Calculated properties

| Compound | Space group | Case | measured | Theory | Remark | Result |
|---|---|---|---|---|---|---|
| LaHCl2 | R3m | - | - | PBEsol+D3 | - | theoretical VBM–CBM gap 4.16 eV |
| YLu2F3Br6 | C2/m | - | - | r²SCAN+D3(BJ) | - | V/N 27.7 Å3/atom |
| MgZn2Se3 | Cmc21 | - | - | GGA-PBEsol | - | v_t (polycrystal) 2.180 km s⁻¹; Debye temperature (elastic) 253.8 K |
| Er2BiS2 | I4/mmm | - | - | GGA-PBEsol | - | mass per unit volume 7.667 g/cm³; mean nearest-neighbour distance 2.842 Å; average of the 4 shortest interatomic distances from the S site 2.620 Å |
| LaCr2Si2C | P4/mmm | uniaxially strained by +0.5% along [001] | - | GGA-PBEsol | - | lowest q = 0 optical phonon frequency ν_opt (minus sign if imaginary) 164.6 cm⁻¹ |
| fct CoPt | - | uniaxially strained by -2% along [001] | unstrained CoPt (P4/mmm): volume = 13.34 Å³/atom (diffraction) | SevenNet-l3i5 (machine-learned potential) | - | V/N 13.5 Å3/atom |
| Y3NiAg2 | C2/m | - | - | GGA-PBEsol | - | V/N 21.5 Å3/atom |
| ordered Ta0.75Nb0.25W | Cmmm | - | - | OFR2 | doubtful: it includes the strain energy of another functional's geometry | formation energy per atom -0.08 eV/atom |
| ordered MnS0.25Te0.75 | R3m | - | - | r²SCAN | not the ground state | magnetization M 2.50 μB per atom |
| CdZn3S3Te | P3m1 | - | - | PET-OMAD-S+D3(BJ) (machine-learned potential) | without LO-TO splitting | highest Γ-point phonon frequency 337 cm⁻¹ |
| Hf2TaSe4Te2 | P3m1 | -1% uniaxial strain along [1-100] | - | LDA | - | N(E) within ~0.2 eV of E_F 0.394 states/eV per atom |
| Hf2LiIn | P4/mmm | - | - | HISS | - | lowest q = 0 optical phonon frequency ν_opt (minus sign if imaginary) 90.90 cm⁻¹ |
| RbK2ReO4 | I-4 | ε_biax = +0.8% in the (001) plane | - | GGA-PBEsol | without LO-TO splitting | highest Γ-point phonon frequency 848 cm⁻¹ |
| CuAl3As2Te2 | P-4m2 | using the CuGa3As2Te2 cell parameters | - | r²SCAN | - | lowest q = 0 optical phonon frequency ν_opt (minus sign if imaginary) 54.01 cm⁻¹ |
| NbCo5 | F-43m | at 6 GPa | - | optB86b-vdW | - | V/N 11.3 Å3/atom |
| SnGeSi | P-3m1 | +4.5% equibiaxial strain in (0001), other strain components zero | - | GGA-PBEsol | - | N(E) within ~0.2 eV of E_F 0.069 states/eV per atom; strain-induced change in total energy 43.27 meV/atom; average in-plane stress (tensile positive) 5.569 GPa |
| ordered Ge0.75Sn0.25Te | I-42m | - | - | GGA-PBEsol | - | formation energy per atom 0.12 eV/atom |
| TaNi5 | P-62m | -1.5% uniaxial strain along [0001] | - | HSE | - | lowest q = 0 optical phonon frequency ν_opt (minus sign if imaginary) 136.1 cm⁻¹ |
| B35 FeGe | - | - | FeGe (B20, P213): saturation moment per atom = 0.5 μB (bulk, field-saturated helimagnet) | WC | - | magnetization M 0.69 μB per atom |
| BeZn4SeTe4 | Imm2 | +1.5% biaxial strain in the (001) plane, other dimensions held | - | r²SCAN | - | lowest q = 0 optical phonon frequency ν_opt (minus sign if imaginary) 49.07 cm⁻¹; average electronic part of the relative permittivity 7.446; long-wavelength index of refraction (isotropic average) 2.729 |
| Rb2K2CdBi2 | R-3m | - | - | r²SCAN | - | formation energy per atom -0.49 eV/atom |
| RhSn | P63/mmc | - | - | r²SCAN | - | N(E) within ~0.2 eV of E_F 0.356 states/eV per atom; average Fermi velocity 8.081 10⁵ m/s |
| NiC2N2SeS | Cm | uniaxially strained by +3% along [010] | - | rVV10 | without LO-TO splitting | highest Γ-point phonon frequency 2107 cm⁻¹ |
| RhNi2Co3 | P4/mmm | - | - | HSE | doubtful: it relaxed to a cell whose proportions differ from the given one's by over 8% | lowest q = 0 optical phonon frequency ν_opt (minus sign if imaginary) 105.4 cm⁻¹ |
| Mg2ZnO3 | P4/nmm | uniaxially strained by -1.5% along [100] | - | rigid-ion Morse (force field) | - | strain-induced change in total energy 1.810 meV/atom; uniaxial tensile stress (negative in compression) -4.168 GPa |
| ZrSnPt3Se10 | P3m1 | at 3 GPa | - | r²SCAN+D3(BJ) | - | relative volume variation -6.636 % |
| Mg4Ag3In | P4/mmm | - | - | r²SCAN+D3(BJ) | - | N(E) within ~0.2 eV of E_F 0.245 states/eV per atom |
| W2Al2S3O5 | P1 | - | - | AM05 | - | V/N 13.2 Å3/atom |
| Al4NP2As | Cm | - | - | r²SCAN | doubtful | static k value 11.7 |
| IrPt3 | Cmmm | - | - | GGA-PBEsol | - | N(E) within ~0.2 eV of E_F 1.572 states/eV per atom; average Fermi velocity 3.479 10⁵ m/s; directionally averaged bare plasma frequency 7.341 eV; direction-averaged ρλ 4.446 10⁻¹⁶ Ω m² |
| Mg2RuSn | P63/mmc | - | - | MACE-MPA-0 (machine-learned potential) | - | V/N 19.8 Å3/atom |
| Mg7S2Se3Te2 | R3m | - | - | GGA-PBEsol | - | unit cell dimension a 4.231 Å; c-axis length 72.98 Å; mass per unit volume 3.197 g/cm³; mean nearest-neighbour distance 2.550 Å; shortest bond length from Mg to its first coordination sphere 2.443 Å; longest Mg bond length in the first coordination shell 2.778 Å |